Computed values

formula & symmetry & case & functional & remark & result & expt. \\
\hline
(001) SbAsSe$_3$ surface & Pnma & slab: large & the study of adsorption in HSE06 (starting from r2SCAN+rVV10's structures) & - & HSE06 adsorption energy of CO -0.01 eV & - \\
ErPt5Si & P4/mmm & - & r²SCAN & - & density 17.09 g/cm3; energy relative to competing phases -24 meV/atom; density of states at the Fermi level 0.23 per eV per atom & - \\
Sc$_8$SbSi$_7$O$_{28}$ & Cm & - & r2SCAN0 & the magnetic order is undecided & maximum atomic magnetic moment μ$_{max}$ 0.18 Bohr magnetons; magnetic polarization J 0.02 T & - \\
(111) Co$_{23}$B$_6$ surface & Fm-3m & - & r²SCAN & - & surface energy γ 2.4 J m⁻² & - \\
Hf$_2$ZrN$_4$ & Pnma & - & r²SCAN & - & density 10.29 g/cm3; energy relative to competing phases 56 meV/atom; E$_{coh}$ 7.17 eV per atom & - \\
MgMo2O4 & Fd-3m & (111) surface & r2SCAN+U & with the H2O split & ΔE$_{ads}$(H$_2$O) at a metal/metalloid cation site -2.42 eV; adsorption energy difference (H$_2$O minus NH$_3$) at a metal or metalloid cation site -0.78 eV & - \\
NbMnPd$_6$ & P4/mmm & - & r²SCAN & - & G-modulus 72 GPa; modulus of elasticity 190 GPa & - \\
Zn$_3$P$_2$S$_8$ & P-4n2 & - & HSE06 & - & calculated direct band gap 3.47 eV & band gap 3.12 eV (optical) \\
CuGa$_2$O$_4$ & I4$_1$/amd & - & r2SCAN+rVV10 & - & E$_{form}$ -1.7 eV per atom & CuGa2O4 (Fd-3m): formation enthalpy -1228 kJ/mol (298 K) \\
LiTi7N8 & Pmmm & - & r²SCAN & - & density 5.03 g/cm3; energy relative to competing phases 14 meV/atom; E$_{coh}$ 6.39 eV per atom; density of states at the Fermi level 0.34 per eV per atom & - \\
TlTb$_5$Te$_4$ & I4/m & interstitial chlorine atom & r2SCAN+rVV10 & 4f moments left out & binding energy (BE) of one additional Cl atom 0.46 eV; ΔV$_{rel}$(Cl_i) 28.1 Å3; change in total magnetic moment of the cell on adding one Cl atom 0.00 Bohr magnetons & - \\
TlNdTe$_2$ & R-3m & - & DD-RSH-CAM & 4f levels left out & calculated bandgap difference (lowest direct − fundamental, DD-RSH-CAM) 0.86 eV & - \\
Sr$_2$OCl$_2$ & Ibam & strontium monovacancy & the study of a defect (r2SCAN+rVV10, against HSE06's band edges) & - & energy of formation of the defect with the Fermi energy at the gap centre, in the growth limit that favours it 1.69 eV & - \\
PtSnSe & P213 & - & QSGW with the vertex & - & bandgap E$_g$ (QSGW + vertex) 0.71 eV; E$_g$^dir (QSGW + vertex) 1.01 eV & - \\
Ti$_3$SiN & Cmcm & - & revTPSS & - & density 4.78 g/cm3; density of states at the Fermi level 0.47 per eV per atom & - \\
Ca$_2$Mn$_3$O$_8$ & C2/m & - & r²SCAN & - & density 4.16 g/cm3; energy relative to competing phases -43 meV/atom; E$_{coh}$ 5.34 eV per atom & - \\
K$_2$MoO$_4$ & C2/m & - & r²SCAN & - & density 3.12 g/cm3; energy relative to competing phases -135 meV/atom; E$_{coh}$ 4.95 eV per atom & density 3.105 g/cm³ (monoclinic, X-ray powder diffraction) \\
CaO & - & - & r2SCAN+U & - & density 3.38 g/cm3 & density 3.32 g/cm³ (theoretical density) \\
(010) CaTi$_2$SnO$_6$ surface & Amm2 & - & r²SCAN & - & surface energy γ 1.0 J m⁻² & - \\
La2Sn2O7 & P21/c & - & r2SCAN, with faces that a learned potential relaxed and DFT didn't & - & 5 nm particle formation energy from slabs optimized with a machine learning potential rather than DFT -2.490 eV per atom & - \\
(105) Ba$_3$Sr$_4$O$_7$ surface & Immm & - & r2SCAN+rVV10 & - & surface energy γ 0.7 J m⁻² & - \\
K2ZnCl2F2 & I4/mmm & - & r2SCAN+U, scaled to measurement & - & Mn²⁺ luminescence energy from r2SCAN+U 2.15 eV & - \\
MnNi7 & P4/mmm & (112) surface & r²SCAN & - & surface energy γ 2.1 J m⁻² & - \\
CaGd$_4$O$_7$ & P-1 & - & r²SCAN & the magnetic order is undecided & total magnetic moment per atom 0.3 Bohr magnetons per atom & - \\